| Compound | Space group | Case | Functional | Remark | Result | experimental value |
|---|---|---|---|---|---|---|
| AgHg4 | I4/m, tetragonal | - | SCAN | doubtful: it includes the strain energy of another functional's geometry | ΔHf 0.1 eV per atom | - |
| Gd2S3-type Y2O3 | - | ε = -3% along [010], all other strain components zero | HSE06 | - | calculated band gap Eg 4.3 eV | unstrained Y2O3 (cubic, Ia-3): band gap 5.6 eV |
| Pd2SrAsP3 | Imm2, orthorhombic | (010) biaxial strain, ε = -0.8% | r2SCAN | - | d_max from As to its first coordination shell 2.495 Å; perpendicular strain ε⊥ along the (010) normal 0.505 % | - |
| InCuSe2 | R-3m, rhombohedral | - | r2SCAN | - | volume 20 Å³/atom | InCuSe2 (I-42d): volume 24.24 Å³/atom (diffraction) |